DFT results

1. HfNb3AuIn (space group P1): PET-MAD-S 1.6 (machine-learned potential) lowest optical phonon frequency at Γ (imaginary shown as negative) 54.93 cm⁻¹
2. In3GaAlAs5 (space group Imm2): r2SCAN meta-GGA heat of formation -0.44 eV/atom
3. VRhSb (space group F-43m), P = 7.5 GPa: HSE06 hybrid DFT (remark: doubtful: the cells may be in different spin or electronic states, so their differences needn't come from the stated change) lowest optical phonon frequency at Γ (imaginary shown as negative) 169.9 cm⁻¹
4. IrSn2 (space group Fm-3m): MS2 V/N 21.1 Å³ per atom; vs observed: volume 21.22 Å³/atom (diffraction)